| crystal | space group | expt. | functional | remark | result |
|---|---|---|---|---|---|
| NaCoPO4 | Pnma | - | r2SCAN+U | - | maximum local moment m_max 2.59 Bohr magnetons; μ_0M_s 0.00 T; energy of the lowest non-ferromagnetic order relative to the ferromagnetic state -5 meV per magnetic atom |
| NaMn2SbS | No. 109 | - | r2SCAN+rVV10 | - | maximum local moment m_max 3.91 Bohr magnetons; μ_0M_s 0.00 T; energy of the lowest non-ferromagnetic order relative to the ferromagnetic state -412.4 meV per magnetic atom |
| Rh3Zn | No. 223 | - | r2SCAN meta-GGA | - | maximum local moment m_max 0.69 Bohr magnetons; μ_0M_s 0.43 T; abs(P(EF)) 26 %; energy of the lowest non-ferromagnetic order relative to the ferromagnetic state 3 meV per magnetic atom |
| MnWI5 | No. 40 | - | r2SCAN+U | - | maximum local moment m_max 4.51 Bohr magnetons; μ_0M_s 0.00 T; energy of the lowest non-ferromagnetic order relative to the ferromagnetic state -94 meV per magnetic atom |
| ScNbFeSi2 | C2/m | - | r2SCAN meta-GGA | - | maximum local moment m_max 1.25 Bohr magnetons; μ_0M_s 0.00 T; abs(P(EF)) 0.0 %; energy of the lowest non-ferromagnetic order relative to the ferromagnetic state -22 meV per magnetic atom |
| AgMnCrO5 | C2/c | - | r2SCAN+rVV10 | - | maximum local moment m_max 3.01 Bohr magnetons; μ_0M_s 0.50 T; abs(P(EF)) 100 %; energy of the lowest non-ferromagnetic order relative to the ferromagnetic state 36 meV per magnetic atom |
| ZrVI6 | R3 | - | r2SCAN+rVV10 | - | maximum local moment m_max 2.60 Bohr magnetons; μ_0M_s 0.12 T; energy of the lowest non-ferromagnetic order relative to the ferromagnetic state 0.0 meV per magnetic atom |
| MnPtO4 | No. 1 | - | r2SCAN+rVV10 | - | maximum local moment m_max 2.47 Bohr magnetons; μ_0M_s 0.00 T; energy of the lowest non-ferromagnetic order relative to the ferromagnetic state -32 meV per magnetic atom |
| Mn3Co3Zn | No. 148 | - | r2SCAN meta-GGA | - | maximum local moment m_max 3.18 Bohr magnetons; μ_0M_s 1.86 T; abs(P(EF)) 10 %; energy of the lowest non-ferromagnetic order relative to the ferromagnetic state 137 meV per magnetic atom |
| UNiGe | No. 62 | - | r2SCAN meta-GGA | - | maximum local moment m_max 2.14 Bohr magnetons; μ_0M_s 0.00 T; abs(P(EF)) 0.0 %; energy of the lowest non-ferromagnetic order relative to the ferromagnetic state -42 meV per magnetic atom |
| Ag4U3O10 | Cmmm | - | r2SCAN+U | the magnetic order is undecided | maximum local moment m_max 0.88 Bohr magnetons; μ_0M_s 0.04 T; abs(P(EF)) 2 % |
| Eu3TlC | Pm-3m | - | r2SCAN meta-GGA | - | maximum local moment m_max 6.60 Bohr magnetons; μ_0M_s 0.00 T; abs(P(EF)) 0.0 %; energy of the lowest non-ferromagnetic order relative to the ferromagnetic state -3 meV per magnetic atom |
| sodium ozonide | No. 44 | - | DFT (PBEsol) | - | maximum local moment m_max 0.27 Bohr magnetons; μ_0M_s 0.00 T; energy of the lowest non-ferromagnetic order relative to the ferromagnetic state -8 meV per magnetic atom |
| FeW2O6 | P42/mnm | - | r2SCAN meta-GGA | - | maximum local moment m_max 3.29 Bohr magnetons; μ_0M_s 0.00 T; energy of the lowest non-ferromagnetic order relative to the ferromagnetic state -1 meV per magnetic atom |
| CaMnF5 | C2/c | - | r2SCAN+U | - | maximum local moment m_max 3.25 Bohr magnetons; μ_0M_s 0.00 T; energy of the lowest non-ferromagnetic order relative to the ferromagnetic state -20 meV per magnetic atom |
| Zn2GaCr3Se8 | No. 166 | - | r2SCAN meta-GGA | - | maximum local moment m_max 2.90 Bohr magnetons; μ_0M_s 0.00 T; energy of the lowest non-ferromagnetic order relative to the ferromagnetic state -11 meV per magnetic atom |
| ZrFe2Co4P4 | No. 38 | - | r2SCAN meta-GGA | - | maximum local moment m_max 1.09 Bohr magnetons; μ_0M_s 0.34 T; abs(P(EF)) 9 %; energy of the lowest non-ferromagnetic order relative to the ferromagnetic state 54 meV per magnetic atom |
| AgOsO3 | Pnma | - | r2SCAN meta-GGA | - | maximum local moment m_max 1.02 Bohr magnetons; μ_0M_s 0.00 T; energy of the lowest non-ferromagnetic order relative to the ferromagnetic state -177 meV per magnetic atom |
| KCo2Te2 | No. 65 | - | r2SCAN meta-GGA | - | maximum local moment m_max 2.03 Bohr magnetons; μ_0M_s 0.00 T; energy of the lowest non-ferromagnetic order relative to the ferromagnetic state -41 meV per magnetic atom |
| Ba2Ag2CoO2Se2 | No. 139 | ordered moment = 3.97 μB (for Co, 5 K, powder neutron diffraction) | r2SCAN meta-GGA | - | maximum local moment m_max 2.44 Bohr magnetons; μ_0M_s 0.00 T |
| Rb2FeF4 | I4/mmm | - | HSE06 hybrid DFT | - | maximum local moment m_max 3.44 Bohr magnetons; μ_0M_s 0.00 T; energy of the lowest non-ferromagnetic order relative to the ferromagnetic state -26 meV per magnetic atom |
| ScMn6Ga2Ge4 | No. 191 | - | DFT (PBE) | - | maximum local moment m_max 1.94 Bohr magnetons; μ_0M_s 0.68 T; abs(P(EF)) 37 %; energy of the lowest non-ferromagnetic order relative to the ferromagnetic state 30 meV per magnetic atom |
| CuMnFeTe3 | Cc | - | r2SCAN meta-GGA | - | maximum local moment m_max 4.29 Bohr magnetons; μ_0M_s 0.00 T; energy of the lowest non-ferromagnetic order relative to the ferromagnetic state -163 meV per magnetic atom |
| Ag3V3O8 | No. 147 | - | DFT (PBE) | - | maximum local moment m_max 1.09 Bohr magnetons; μ_0M_s 0.10 T; abs(P(EF)) 83 %; energy of the lowest non-ferromagnetic order relative to the ferromagnetic state 5 meV per magnetic atom |